First-principles data

PtNi₃O₆ (#146), +2% biaxial strain in the (0001) plane by GGA-PBEsol → average volume per atom 9.7 Å3/atom
ScRhSe (#216) by optB88-vdW → average volume per atom 19.2 Å3/atom
CsK₂Au₃Bi₂ (#166) by SevenNet-l3i5 (machine-learned potential) → average volume per atom 34.8 Å3/atom
Mg₂HfTiO₆ (#146) by MS0 → average volume per atom 10.8 Å3/atom
SnSi₂ (#74), at 1 GPa by PET-OMAD-S (machine-learned potential) → average volume per atom 23.7 Å3/atom
copper germanium telluride (#44), -2% biaxial strain in the (010) plane by r²SCAN → average volume per atom 26.1 Å3/atom
ScAg₂Al₃ (#191) by r2SCAN-L → average volume per atom 17.9 Å3/atom
B1 cadmium(II) sulfide by PBEsol+D3(BJ) → average volume per atom 18.9 Å3/atom [measured: CdS (F-43m): volume 24.81 Å³/atom (diffraction)]
In2S2BrI (Cm) by LDA → average volume per atom 28.7 Å3/atom
CsRbK₂Cl₄ (#10) by HSE → average volume per atom 36.0 Å3/atom
Ge₂Sn₂Si₃C (#38) by GFN1-xTB (tight binding) → average volume per atom 21.9 Å3/atom
Na3SbS4 (I-43m) by GGA-PBEsol → average volume per atom 22.5 Å3/atom [measured: Na3SbS4 (P-421c): volume 23.39 Å³/atom (diffraction)]
TaS₂IBr (#2) by r2SCAN+D3(BJ) → average volume per atom 26.5 Å3/atom
CdMg3ZnSTe4 (Cm) by MACE-MPA-0 (machine-learned potential) → average volume per atom 31.7 Å3/atom
C15 TaCo₂ (#227) by r²SCAN → average volume per atom 12.8 Å3/atom [measured: volume 12.59 Å³/atom (diffraction)]
zircon-type ScPO4 (I41/amd) by PET-MAD-S 1.6 (machine-learned potential) → average volume per atom 10.5 Å3/atom [measured: volume 10.50 Å³/atom (diffraction)]
NaAu₃TiTe₄ (#215) by r²SCAN → average volume per atom 30.3 Å3/atom
carbon dioxide (#205), at 2 GPa by rVV10 → average volume per atom 12.4 Å3/atom [measured: CO2 (Pa-3) at ambient pressure: volume 14.82 Å³/atom (150 K, diffraction)]
Ba₃AlO (#221) by PET-OMAD-S (machine-learned potential) → average volume per atom 31.6 Å3/atom
AgCu2I4 (P-42m) by HSE → average volume per atom 33.2 Å3/atom
ScAgO₂ (#194), +1% biaxial strain in the (0001) plane by PET-OMAD-S (machine-learned potential) → average volume per atom 13.7 Å3/atom
WZ indium(III) arsenide, +1.6% uniaxial strain along [0001] by SCAN0 → average volume per atom 27.9 Å3/atom [measured: unstrained InAs (F-43m): volume 27.79 Å³/atom (diffraction)]
fluorite-type LuH2 (Fm-3m) by HISS → average volume per atom 10.5 Å3/atom [measured: volume 10.62 Å³/atom (diffraction)]
Li₂SiS₃ (#36) by MACE-MPA-0 (machine-learned potential) → average volume per atom 19.8 Å3/atom